crystal, space group, theory, result, experimental value
Sr2ZrTiO6, P4mm, DFT-PBE, density ρ 5.016 g cm⁻³; ⟨dNN⟩ 2.094 Å; unit-cell parameter a 5.696 Å; lattice parameter c 4.187 Å; avg. distance from Sr to its 12 NNs 2.896 Å, -
WTiZr2Si8, C222, DFT-PBE, density ρ 5.814 g cm⁻³; ⟨dNN⟩ 2.581 Å; unit-cell parameter a 8.470 Å; cell parameter along the b axis 8.756 Å; lattice parameter c 4.920 Å; avg. distance from Zr to its 14 NNs 2.906 Å, -
Cu3TaSe2S2, Cmm2, DFT-r2SCAN, density ρ 5.678 g cm⁻³; ⟨dNN⟩ 2.351 Å; unit-cell parameter a 7.770 Å; cell parameter along the b axis 8.016 Å; lattice parameter c 5.574 Å; avg. distance from Se to its 4 NNs 2.464 Å, -
SnIn3Ag3Cu, Pmm2, DFT-PBE, density ρ 8.323 g cm⁻³; ⟨dNN⟩ 2.821 Å; unit-cell parameter a 3.583 Å; cell parameter along the b axis 4.480 Å; lattice parameter c 10.57 Å; avg. distance from Cu to its 9 NNs 2.875 Å, -
Te5Se, P1, DFT-PBEsol, density ρ 6.552 g cm⁻³; ⟨dNN⟩ 2.796 Å; unit-cell parameter a 4.241 Å; cell parameter along the b axis 7.177 Å; lattice parameter c 7.224 Å; avg. distance from Te to its 2 NNs 2.854 Å, -
TiZrHf2Cl12, P-31m, PBE+D3(BJ), density ρ 3.757 g cm⁻³; ⟨dNN⟩ 2.492 Å; unit-cell parameter a 6.300 Å; lattice parameter c 11.85 Å; avg. distance from Zr to its 6 NNs 2.537 Å; avg. distance from Ti to its 6 NNs 2.466 Å, -
Au2As3, C2/m, DFT-r2SCAN, density ρ 9.135 g cm⁻³; ⟨dNN⟩ 2.441 Å; unit-cell parameter a 6.169 Å; cell parameter along the b axis 15.45 Å; lattice parameter c 5.029 Å; conventional unit cell angle β 110.2 degrees, -
scheelite-type VYO4, -, DFT-PBE, density ρ 4.668 g cm⁻³; ⟨dNN⟩ 1.843 Å; unit-cell parameter a 5.066 Å; lattice parameter c 11.30 Å; avg. distance from Y to its 8 NNs 2.385 Å, "a = 5.032, c = 11.233 Å (powder, synchrotron X-ray diffraction); VYO4 (I41/amd): density 4.22 g/cm³ (298 K)"
Ni6AsP2, P-6, DFT-PBEsol, density ρ 8.048 g cm⁻³; ⟨dNN⟩ 2.271 Å; unit-cell parameter a 5.900 Å; lattice parameter c 3.348 Å; avg. distance from P to its 9 NNs 2.293 Å; avg. distance from As to its 9 NNs 2.474 Å, -
Cd2HgZnTe4, C2, DFT-PBEsol, density ρ 6.375 g cm⁻³; ⟨dNN⟩ 2.703 Å; avg. distance from Zn to its 4 NNs 2.638 Å; avg. distance from Hg to its 4 NNs 2.814 Å, -
Al6N4AsP, Cm, DFT-PBE, density ρ 3.303 g cm⁻³; ⟨dNN⟩ 1.994 Å; unit-cell parameter a 5.812 Å; cell parameter along the b axis 10.22 Å; lattice parameter c 5.812 Å; conventional unit cell angle β 109.5 degrees, -
SnSiS2Se2, P1, DFT-PBEsol, density ρ 3.859 g cm⁻³; ⟨dNN⟩ 2.232 Å; unit-cell parameter a 6.201 Å; cell parameter along the b axis 6.299 Å; lattice parameter c 8.205 Å; avg. distance from Si to its 4 NNs 2.206 Å, -